Calculated properties

At the r²SCAN level, In2CeAs2 in P-3m1, no. 164 (remark: doubtful: it includes the strain energy of another functional's geometry) shows an energy of formation of -0.51 eV per atom.

At the RPBE level, W2Re2S5Se3 in P3m1, no. 156 shows a density of states within about 0.4 eV of the Fermi level of 0.375 states/eV per atom.

At the GGA-PBE level, WFe2Al in I4/mmm shows an energy of formation of -0.22 eV per atom.

At the GGA-PBEsol level, a two-dimensional (2D) nanosheet of BiSb3S6 shows a mean distance to the nearest neighbour of 2.645 Å, a height between the outermost atoms of 6.527 Å, a lattice constant a of 3.882 Å, a lattice constant b of 6.793 Å and a mean distance from the S site to its first shell of neighbours of 2.782 Å.

According to GGA-PBE, MgZn2In2O6 in R3m (+0.8% biaxial strain in the (0001) plane) has an energy relative to the unstrained cell of 1.297 meV/atom and a mean in-plane stress, positive in tension of 1.995 GPa.

At the GGA-PBEsol level, Cu in Fm-3m, no. 225 shows a density of states within about 0.2 eV of the Fermi level of 0.296 states/eV per atom, a mean Fermi velocity of 10.98 10⁵ m/s, a shear modulus (Hill average) of 58.59 GPa, a Young's modulus (Hill average) of 157.1 GPa, an elastic constant C12 of 144.4 GPa and an elastic constant C44 of 91.67 GPa. Experiment gives Cu (Fm-3m) a shear modulus of 48.3 GPa (fcc), a Young's modulus of 130 GPa (soft), a C12 of 122 GPa and a C44 of 75 GPa (from elastic measurements).

According to PBEsol0, Pb3WO5BrCl in Cmcm, no. 63 ((010) in-plane biaxial strain of -2%) has a calculated band gap of 3.93 eV.

At the DFT-LDA level, CaAl2S4 in Fd-3m shows a mean electron mass of 0.51 electron masses.

According to GGA-PBE, Cd3ZnS4 in Pm, no. 6 ((001) in-plane biaxial strain of +1%) has a mean electron mass of 0.13 electron masses.

According to SevenNet-0 (machine-learned potential), Co4GeAs in P-6m2 has a lowest optical phonon at the zone centre (negative if imaginary) of -65.11 cm⁻¹.

At the GGA-PBEsol level, wurtzite GaAs in P63mc shows an elastic Debye temperature of 327.7 K. Experimentally, GaAs (zincblende, F-43m) has a Debye temperature of 340 K.

According to BLYP, TaNb5N6 in R32, no. 155 (external pressure of 3 GPa) has a volume of 11.3 Å³ per atom.

According to GGA-PBE, BaS in P63/mmc, no. 194 (+0.8% [1-100] uniaxial strain) has a volume of 33.4 Å³ per atom. In the lab, unstrained BaS (Fm-3m) shows a volume of 32.58 Å³/atom (diffraction).

At the GGA-PBEsol level, Li4ScNbN4 in P2/m, no. 10 (-3% [100] uniaxial strain) shows a lattice constant a of 5.225 Å, a lattice constant b of 3.182 Å, a lattice constant c of 5.521 Å, a density of 4.010 g/cm³, a mean distance to the nearest neighbour of 2.025 Å and a shortest distance from N to its first shell of neighbours of 1.966 Å.

According to CHGNet 0.3.0 (machine-learned potential), HfWO5 in I4mm, no. 107 has a volume of 19.5 Å³ per atom.

According to BLYP, MnZn3SeTe3 in Amm2, no. 38 (external pressure of 4 GPa) has a largest spin moment on one atom of 4.126 μB.

According to HSE, InGaAl2Sb4 in P3m1, no. 156 has a calculated smallest direct gap of 0.510 eV.

At the PBE0@PBE level, K5PS4Cl2 in Amm2, no. 38 shows a calculated band gap of 4.67 eV.

According to GGA-PBE, Ti3SeS2 in P-6m2, no. 187 (-1% [0001] uniaxial strain) has a mean transverse strain of 0.298 %.

At the GGA-PBE level, Fe3CoB4 in Imm2, no. 44 shows a density of states within about 0.2 eV of the Fermi level of 0.564 states/eV per atom, a spin polarisation near the Fermi level of -54.72 % and a largest spin moment on one atom of 1.612 μB.

According to GGA-PBEsol, TiTe2 in Fd-3m, no. 227 (remark: without LO-TO splitting) has a top optical phonon of 255 cm⁻¹.

At the GGA-PBE level, SbIn2Bi3 in P-6m2, no. 187 (+3% (10-10) biaxial strain, out-of-plane dimension fixed) shows a calculated band gap of 0.00 eV.

According to HSE06@PBE, Cd2STe in Cm, no. 8 has a calculated band gap of 1.10 eV.

At the MACE-MPA-0 (machine-learned potential) level, NbGeO4 in Cmmm, no. 65 (remark: without LO-TO splitting) shows a top optical phonon of 609 cm⁻¹.